Simulation summary

NaInSe2 [P-3m1], -1% biaxial strain in the (0001) plane; DFT-LDA; average volume per atom 22.6 Å3/atom; vs experiment: unstrained NaInSe2 (R-3m): volume = 23.79 Å³/atom (diffraction)
CdBaOPo [P63mc, No. 186]; PET-MAD-S 1.6 (machine-learned potential); c44 20.70 GPa; ν (Hill average) 0.303; speed of sound (longitudinal, polycrystalline) 3.222 km/s; transverse acoustic velocity v_T in polycrystalline form 1.712 km/s; Debye characteristic temperature from elastic data 185.3 K
NiPtIrTa [I-4m2, No. 119]; r2SCAN meta-GGA; DOS within ~0.2 eV of E_F 0.672 states/eV per atom; avg. Fermi velocity v_F 3.589 10⁵ m/s; orientationally averaged unscreened plasma frequency 4.727 eV; ab-plane unscreened plasma frequency 4.265 eV; free-carrier plasma energy in the c direction 5.536 eV; direction-averaged resistivity scaling figure of merit (ρ_0λ) 10.97 10⁻¹⁶ Ω m²
AlGa3InP5 [R3m, No. 160]; DFT (PBEsol); heat of formation -0.38 eV atom⁻¹
NiYP2 [I-4m2, No. 119]; DFT (PBEsol); c13 85.25 GPa; c33 227.7 GPa; c44 103.5 GPa; ν (Hill average) 0.236; speed of sound (longitudinal, polycrystalline) 6.786 km/s; transverse acoustic velocity v_T in polycrystalline form 3.990 km/s
cobalt digermanide [Cmce, No. 64], +1.8% shear strain between [001] and [100]; mBEEF; DOS within ~0.4 eV of E_F 0.409 states/eV per atom
ZnPd5Hf [P4/mmm, No. 123]; PET-OMat-S (machine-learned potential); modulus of rigidity (Hill average) 52.16 GPa; Young's modulus E in the Hill approximation 138.6 GPa; c11 194.6 GPa; c12 102.3 GPa; c13 114.9 GPa; c33 163.9 GPa
YSH [P-6m2, No. 187], -1.6% biaxial strain in the (11-20) plane; HSE06 hybrid DFT; theoretical energy gap 2.40 eV
SnTa4C2As [P-6m2, No. 187]; DFT (PBEsol); theoretical energy gap 0.00 eV
MoTiSi2 [Pmm2, No. 25]; PET-OMAD-S (machine-learned potential); modulus of rigidity (Hill average) 80.68 GPa; Young's modulus E in the Hill approximation 209.3 GPa; ν (Hill average) 0.297; speed of sound (longitudinal, polycrystalline) 6.920 km/s; transverse acoustic velocity v_T in polycrystalline form 3.718 km/s; Debye characteristic temperature from elastic data 510.1 K
NbZrSi2O7 [C2, No. 5]; CHGNet 0.3.0 (machine-learned potential); lowest zone-center optical phonon frequency (negative if imaginary) 79.45 cm-1
Mg2BaGe2 [I4/mmm, No. 139]; HSE03+SOC; DOS within ~0.2 eV of E_F 0.214 states/eV per atom
TiCu4Te4 [I-42m, No. 121]; r2SCAN meta-GGA; effective mass of electrons 0.81 m_0
ZrHf2SSe5 [P3m1], -1.5% uniaxial strain along [11-20]; rVV10 (remark: without LO-TO splitting); highest Γ-point phonon frequency 304 cm-1
Ti2HfN2 [Immm, No. 71], at 10 GPa; DFT (PBEsol); average volume per atom 11.6 Å3/atom
Pb3HgSeTe3 [Amm2]; DFT-LDA; average volume per atom 30.4 Å3/atom